Task: estimate the r2SCAN meta-GGA result for BaV2F6 (P-31m) (remark: not the ground state).
Answer: a 5.523 Å and unit-cell parameter c 5.525 Å

Task: estimate the HSE06 hybrid DFT result for Cd_Hg in HgP₂ (Pna2₁) (6.25% Cd).
Answer: a 9.863 Å, lattice constant b 5.434 Å, unit-cell parameter c 5.163 Å, avg. dopant–NN distance (4 neighbors) 2.583 Å and volumetric strain based on volume per atom 0.098 %

Task: estimate the r2SCAN meta-GGA result for Ni₂AgCuIn₂ (P3m1).
Answer: a 4.363 Å, unit-cell parameter c 5.500 Å, mass per unit volume 9.495 g/cm^3, ⟨d_NN⟩ 2.617 Å and shortest interatomic distance d_min 2.554 Å

Task: estimate the r2SCAN meta-GGA result for TiV2Ru (F-43m).
Answer: a 6.046 Å, mass per unit volume 7.538 g/cm^3, ⟨d_NN⟩ 2.618 Å and shortest interatomic distance d_min 2.618 Å

Q: What does r2SCAN meta-GGA give for In_Mo in D019 MoCo₃ (1 in 6)?
A: The a is 5.087 Å, the unit-cell parameter c is 4.096 Å, the avg. dopant–NN distance (12 neighbors) is 2.596 Å and the volumetric strain based on volume per atom is 1.134 %.

Q: What does r2SCAN meta-GGA give for Au_Cd (site 1 of 3) in Cd₃Zn₅Se₄Te₄ (Cm) (1 in 9)?
A: The a is 7.368 Å, the lattice constant b is 4.255 Å, the unit-cell parameter c is 28.39 Å, the avg. dopant–NN distance (4 neighbors) is 2.658 Å and the volumetric strain based on volume per atom is -0.720 %.

Task: estimate the DFT (PBEsol) result for F substituting for O in YAsO (Cm) (1 in 10).
Answer: a 5.532 Å, lattice constant b 13.97 Å, unit-cell parameter c 3.912 Å, avg. dopant–NN distance (4 neighbors) 2.360 Å and volumetric strain based on volume per atom -0.703 %

Q: What does HSE06 hybrid DFT give for RbKAlF5 (Pmmm)?
A: The a is 3.738 Å, the lattice constant b is 5.965 Å and the unit-cell parameter c is 6.296 Å.

Task: estimate the r2SCAN meta-GGA result for HgZn₇SeTe₇ (Pm).
Answer: a 7.478 Å, lattice constant b 4.315 Å and unit-cell parameter c 14.20 Å

Q: What does r2SCAN meta-GGA give for I_Se (3-fold site) in a sheet of Bi₂Sb₂Se₃Te₃ (1 in 6)?
A: The a is 4.327 Å, the lattice constant b is 7.348 Å, the thickness between the outermost atoms is 7.597 Å, the avg. dopant–NN distance (3 neighbors) is 3.245 Å and the ΔA_atom/A_atom is 3.536 %.

When SrPdAs (P63/mmc) is measured, a = 4.242, c = 9.01 Å (295 K, powder XRD).
Q: What does DFT (PBEsol) give for SrPdAs (P6₃/mmc)?
A: The a is 4.245 Å, the unit-cell parameter c is 8.872 Å, the mass per unit volume is 6.451 g/cm^3, the ⟨d_NN⟩ is 2.736 Å and the shortest interatomic distance d_min is 2.451 Å.

Q: What does r2SCAN meta-GGA give for Re_Ni in L10 NiFe (P4/mmm) (6.25% Re) (remark: doubtful)?
A: The a is 2.517 Å, the unit-cell parameter c is 3.559 Å, the avg. dopant–NN distance (12 neighbors) is 2.558 Å and the volumetric strain based on volume per atom is 0.998 %.